ordered Cd₀.₅Zn₀.₅S [P-4m2] / PBEsol / hole mass (harmonic mean over directions): 0.313 m_e
PbFCl-type BaFBr / PBEsol / hole mass (harmonic mean over directions): 1.048 m_e / shear modulus (Hill average): 18.91 GPa / Young's modulus (Hill average): 49.48 GPa / elastic constant C11: 70.49 GPa / elastic constant C12: 26.52 GPa [experimental value: C11 71.3 GPa (sound velocities), C12 25 GPa (sound velocities)]
rock-salt calcium monoselenide / optB88-vdW / hole mass (harmonic mean over directions): 0.403 m_e
thiogallate-type cadmium aluminum selenide / PBEsol (remark: doubtful) / hole mass (harmonic mean over directions): 0.393 m_e
rhombohedral copper scandium oxide / PBE (remark: doubtful) / hole mass (harmonic mean over directions): 0.948 m_e
B3 beryllium telluride, +0.5% uniaxial strain along [111] / PBE+SOC / hole mass (harmonic mean over directions): 0.260 m_e
CuAu-ordered GaAs₀.₅P₀.₅ / r2SCAN / hole mass (harmonic mean over directions): 0.175 m_e / energy of mixing from GaAs and GaP in the F-43m structure: 7.896 meV/atom
zinc-blende AlAs [F-43m], +1.6% biaxial strain in the (111) plane / PBE+D3 / hole mass (harmonic mean over directions): 0.221 m_e / energy relative to the unstrained cell: 5.623 meV/atom / mean in-plane stress, positive in tension: 2.400 GPa
potassium zinc arsenide (K₄ZnAs₂) [R-3m], at 0.5 GPa / PBEsol (remark: doubtful) / hole mass (harmonic mean over directions): 2.149 m_e
Ca₄S₃O [Pm-3m] / PBE / hole mass (harmonic mean over directions): 0.793 m_e / shear modulus (Hill average): 43.97 GPa / Young's modulus (Hill average): 106.8 GPa / highest zone-centre vibration of the computed cell: 289.1 cm⁻¹ / Poisson's ratio (Hill average): 0.215 / longitudinal speed of sound in a polycrystal: 6.761 km/s
GaInBP₃ [P3m1] / PBEsol (remark: doubtful: the gap is so narrow that the bands may be inverted) / hole mass (harmonic mean over directions): 0.192 m_e
scandium gallium aluminum nitride (ScGaAlN₃) [P3m1] / PBEsol / hole mass (harmonic mean over directions): 0.678 m_e / shear modulus (Hill average): 142.5 GPa / Young's modulus (Hill average): 354.7 GPa / elastic constant C11: 469.2 GPa / elastic constant C12: 131.7 GPa
BAlP₂ [P3m1] / mBJ / hole mass (harmonic mean over directions): 0.452 m_e
strontium tungsten sulfide (SrWS₄) [I4₁/a] / PBE / hole mass (harmonic mean over directions): 1.468 m_e
3C-SiC [F-43m], +3.6% shear strain between [001] and [110] / PBE / hole mass (harmonic mean over directions): 0.517 m_e [experimental value: unstrained SiC (3C, F-43m): hole mass 0.45 m_e]
HfSiC2 [P3m1] / PBEsol (remark: doubtful) / hole mass (harmonic mean over directions): 0.970 m_e
AlBN₂ [P-4m2], +4.5% shear strain between [001] and [100] / PBEsol / hole mass (harmonic mean over directions): 1.183 m_e / shear modulus (Hill average): 180.9 GPa / Young's modulus (Hill average): 442.5 GPa / energy relative to the unstrained cell: 10.26 meV/atom / shear stress: 9.079 GPa
Ca6As2PI3 [C2/m] / PBEsol / hole mass (harmonic mean over directions): 0.580 m_e / shear modulus (Hill average): 21.70 GPa / Young's modulus (Hill average): 53.88 GPa / highest zone-centre vibration of the computed cell: 263.8 cm⁻¹ / energy of mixing from Ca2PI and Ca2AsI in the R-3m structure: 0.470 meV/atom / Poisson's ratio (Hill average): 0.242
perovskite potassium zinc trifluoride / r2SCAN (remark: doubtful) / hole mass (harmonic mean over directions): 1.124 m_e
antifluorite Li2S [Fm-3m], +1.2% biaxial strain in the (111) plane / PBE / hole mass (harmonic mean over directions): 0.728 m_e
indium monophosphide, +2.4% uniaxial strain along [111], other dimensions held / PBE (remark: doubtful: the gap is so narrow that the bands may be inverted) / hole mass (harmonic mean over directions): 0.068 m_e [experimental value: unstrained InP (F-43m): hole mass 0.64 m_e (weighted average)]
scandium indium yttrium nitride (Sc₂InYN₄) [Cmmm] / PBEsol / hole mass (harmonic mean over directions): 0.418 m_e
ordered Cd₀.₅Zn₀.₅Se [P-4m2] / PBEsol / hole mass (harmonic mean over directions): 0.166 m_e
ordered In₀.₅Ga₀.₅N [P-4m2] / PBEsol (remark: doubtful: the gap is so narrow that the bands may be inverted) / hole mass (harmonic mean over directions): 0.109 m_e
cubic dirubidium selenide, -0.75% biaxial strain in the (001) plane / r2SCAN (remark: doubtful) / hole mass (harmonic mean over directions): 2.602 m_e
2H-zinc monoselenide / PBE / hole mass (harmonic mean over directions): 0.260 m_e [experimental value: ZnSe (zincblende, F-43m): hole mass 0.6 m_e (300 K)]
rock-salt strontium monotelluride, -0.8% biaxial strain in the (001) plane / GLLB-SC / hole mass (harmonic mean over directions): 0.404 m_e
ordered ZnS₀.₅Te₀.₅ [P-4m2], +2.4% biaxial strain in the (001) plane / TASK / hole mass (harmonic mean over directions): 0.339 m_e
magnesium aluminium oxide spinel, -3% uniaxial strain along [001] / PBE+D3(BJ) (remark: doubtful) / hole mass (harmonic mean over directions): 1.345 m_e
w-boron nitride [P6₃mc], -0.8% biaxial strain in the (11-20) plane / PBE+D2 / hole mass (harmonic mean over directions): 0.698 m_e
ordered Ge₀.₂₅Si₀.₇₅ [P3m1], -0.8% biaxial strain in the (0001) plane / r2SCAN / hole mass (harmonic mean over directions): 0.219 m_e / energy relative to the unstrained cell: 2.010 meV/atom / mean in-plane stress, positive in tension: -1.912 GPa
rutile tin(IV) oxide [P4₂/mnm], +0.75% biaxial strain in the (001) plane / TPSS / hole mass (harmonic mean over directions): 1.424 m_e / energy relative to the unstrained cell: 1.109 meV/atom / mean in-plane stress, positive in tension: 2.118 GPa